When SrO (Fm-3m) is measured, the refractive index is 1.87 (rock-salt, at 589 nm).
Q: What does HSE06 give for rock-salt SrO (r²SCAN-relaxed geometry) (remark: on the structure from r²SCAN, of the electrons alone, at long wavelengths)?
A: The refractive index is 1.83 and the birefringence is 0.000.

When SrCl2 (Fm-3m) is measured, the refractive index is 1.65 (at 589 nm).
Task: estimate the r2SCAN+rVV10 with independent particles and r2SCAN+rVV10's gap, at 589 nm result for cubic SrCl2 (r2SCAN+rVV10 optimized structure).
Answer: refractive index 1.77 and birefringence 0.000

When BaTi4O9 (Pmmn) is measured, the refractive index is 2.38 (orthorhombic, at 589 nm, least principal value).
Q: What does r2SCAN give for BaTi4O9 (space group Pmmn) (geometry optimized at the r²SCAN-D4 level) (remark: of the electrons alone, at long wavelengths)?
A: The refractive index is 2.28 and the birefringence is 0.0726.

Measurements on BaO (Fm-3m) find a refractive index of 1.98 (rock-salt, at 589 nm).
Task: estimate the PBEsol result for rock-salt BaO (space group Fm-3m) (remark: of the electrons alone, at long wavelengths).
Answer: refractive index 2.07 and birefringence 0.000

As measured, BiVO4 (phase not stated) has a refractive index of 2.45 (at 670 nm, mean index).
Q: What does r2SCAN give for tetragonal scheelite BiVO4 (space group I41/a) (on the r2SCAN+D4 structure) (remark: of the electrons alone, at long wavelengths)?
A: The refractive index is 2.55 and the birefringence is 0.202.

Measurements on TiO2 (P42/mnm) find a refractive index of 2.58 (rutile, single crystal, at 633 nm) and a size of the birefringence of 0.285 (rutile).
Task: estimate the r2SCAN with independent particles and r2SCAN's gap, at 589 nm result for rutile TiO2 (r²SCAN-relaxed geometry).
Answer: refractive index 2.92 and birefringence 0.248

Q: What does PBE0 give for Ca3Ga3TaSi2O14 (space group P321) (remark: of the electrons alone, at long wavelengths)?
A: The refractive index is 1.77 and the birefringence is 0.0572.

Task: estimate the HSE06 result for BiCu3O2(SeO3)2Cl (space group Pmmn) (on the r2SCAN+D3 structure) (remark: on the structure from r²SCAN+D3, of the electrons alone, at long wavelengths).
Answer: refractive index 1.99 and birefringence 0.0907

Measurements on AgBr (Fm-3m) find a refractive index of 2.253 (at 589.3 nm).
Q: What does r2SCAN with independent particles and G0W0's gap, at 589 nm give for rock-salt AgBr (space group Fm-3m) (r²SCAN-relaxed geometry)?
A: The refractive index is 2.28 and the birefringence is 0.000.

In experiments on CaMoO4 (I41/a), the refractive index is 1.974 (powellite, tetragonal, at 589 nm) and the size of the birefringence is 0.011 (powellite, at 589 nm).
Q: What does r2SCAN give for scheelite-type CaMoO4 (space group I41/a) (remark: of the electrons alone, at long wavelengths)?
A: The refractive index is 1.93 and the birefringence is 0.00282.

Experiment gives Ca2MgSi2O7 (P-421m) a refractive index of 1.633 (akermanite, single crystal, at 589 nm, single listed index) and a size of the birefringence of 0.007 (akermanite, at 589 nm).
Task: estimate the r2SCAN0 result for åkermanite (Ca2MgSi2O7) (remark: of the electrons alone, at long wavelengths).
Answer: refractive index 1.61 and birefringence 0.00681

Experimentally, CdIn2S4 (Fd-3m) has a refractive index of 2.55.
Q: What does r2SCAN give for CdIn2S4 (space group Fd-3m) (remark: of the electrons alone, at long wavelengths)?
A: The refractive index is 2.52 and the birefringence is 0.000.

Measurements on NaClO3 (P213) find a refractive index of 1.515.
Q: What does PBE0 give for NaClO3 (space group P213) (remark: of the electrons alone, at long wavelengths)?
A: The refractive index is 1.48 and the birefringence is 0.000.

As measured, ZnS (F-43m) has a refractive index of 2.368 (sphalerite, visible).
Task: estimate the r2SCAN result for zinc-blende ZnS (space group F-43m) (remark: of the electrons alone, at long wavelengths).
Answer: refractive index 2.31

In experiments on Sc2O3 (Ia-3), the refractive index is 1.88 (at 550 nm).
Q: What does PBE0 give for cubic Sc2O3 (space group Ia-3) (remark: of the electrons alone, at long wavelengths)?
A: The refractive index is 1.98 and the birefringence is 0.000.

When ZnGa2O4 (Fd-3m) is measured, the refractive index is 1.936 (spinel, single crystal, at 800 nm, ellipsometry).
Q: What does PBE0 give for spinel ZnGa2O4 (space group Fd-3m) (remark: of the electrons alone, at long wavelengths)?
A: The refractive index is 1.91 and the birefringence is 0.000.

Task: estimate the PBE0 result for BaLa2ZnO5 (space group I4/mcm) (remark: of the electrons alone, at long wavelengths).
Answer: refractive index 2.03 and birefringence 0.0205

Measurements on Sr2Nb2O7 (Cmc21) find a refractive index of 2.06 (at 589 nm, least principal value).
Task: estimate the PBE result for Sr2Nb2O7 (space group Cmc21) (remark: of the electrons alone, at long wavelengths).
Answer: refractive index 2.16 and birefringence 0.156

Task: estimate the PBE+D3 result for TbFeO3 (space group Pnma) (remark: of the electrons alone, at long wavelengths).
Answer: refractive index 3.47 and birefringence 0.224

When BaMgF4 (Cmc21) is measured, the refractive index is 1.4742 (single crystal, at 532 nm, greatest principal value, 298 K).
Task: estimate the PBEsol result for BaMgF4 (space group Cmc21) (remark: of the electrons alone, at long wavelengths).
Answer: refractive index 1.53 and birefringence 0.0329

Task: estimate the PBE+D3 result for SmPO4 (space group P21/c) (remark: of the electrons alone, at long wavelengths).
Answer: refractive index 1.88 and birefringence 0.0757

Q: What does r2SCANh give for rock-salt CaS (space group Fm-3m) (remark: of the electrons alone, at long wavelengths)?
A: The refractive index is 2.10 and the birefringence is 0.000.

Measurements on AgI (F-43m) find a refractive index of 2.22 (sphalerite, at 589 nm). Measurements on AgI (iodyrite, P63mc) find a size of the birefringence of 0.01 (single crystal, at 589 nm).
Q: What does r2SCAN+rVV10 with independent particles and r2SCAN+rVV10's gap give for zinc-blende AgI (r2SCAN+rVV10 optimized structure) (remark: at long wavelengths)?
A: The refractive index is 2.25 and the birefringence is 0.000.

Measurements on MnF2 (P42/mnm) find a refractive index of 1.4 (single crystal, at 6000 nm) and a size of the birefringence of 0.029 (at 632 nm).
Q: What does HSE06 give for rutile MnF2 (geometry optimized at the r²SCAN-D4 level) (remark: on the structure from r²SCAN+D4, of the electrons alone, at long wavelengths)?
A: The refractive index is 1.52 and the birefringence is 0.0257.

In the lab, KIO3 (triclinic, P1) shows a refractive index of 1.7 (single crystal, at 500 nm, least principal value).
Q: What does r2SCAN+D3 give for rhombohedral KIO3 (remark: of the electrons alone, at long wavelengths)?
A: The refractive index is 1.89 and the birefringence is 0.147.

As measured, B4C (trigonal, R-3m) has a refractive index of 3.231 (at 589 nm).
Task: estimate the r2SCAN with independent particles and HSE06's gap, at long wavelengths result for B4C (space group Cm) (r²SCAN-relaxed geometry).
Answer: refractive index 2.58 and birefringence 0.0512

Measurements on CuCl (F-43m) find a refractive index of 1.973 (at 589 nm).
Q: What does HSEsol give for zinc-blende CuCl (space group F-43m) (remark: of the electrons alone, at long wavelengths)?
A: The refractive index is 1.97 and the birefringence is 0.000.

Task: estimate the r2SCAN result for LiMgVO4 (space group Cmcm) (remark: of the electrons alone, at long wavelengths).
Answer: refractive index 1.84 and birefringence 0.0208

In the lab, BP (F-43m) shows a refractive index of 3.34 (at 458 nm, 298 K, Brewster angle).
Task: estimate the revPBE+D3 result for zinc-blende BP (space group F-43m) (remark: of the electrons alone, at long wavelengths).
Answer: refractive index 3.02 and birefringence 0.000

Q: What does r2SCAN0 give for Ba2ZnWO6 (space group Fm-3m) (remark: of the electrons alone, at long wavelengths)?
A: The refractive index is 2.03 and the birefringence is 0.000.

In the lab, Ca2Mg5Si8O22(OH)2 (C2/m) shows a refractive index of 1.616 (tremolite, single crystal, at 589 nm, single listed index) and a size of the birefringence of 0.026 (tremolite, at 589 nm).
Q: What does revPBE+D3 give for tremolite Ca2Mg5Si8O22(OH)2 (remark: of the electrons alone, at long wavelengths)?
A: The refractive index is 1.66 and the birefringence is 0.0363.

Measurements on BN (F-43m) find a refractive index of 2.117 (zincblende, nominally at 540-590 nm). Measurements on BN (hexagonal layered (hBN), P63/mmc) find a size of the birefringence of 0.9 (single crystal, at 250 nm, optically negative, imaging spectroscopic ellipsometry).
Task: estimate the PBE+D3 result for c-BN (remark: of the electrons alone, at long wavelengths).
Answer: refractive index 2.14 and birefringence 0.000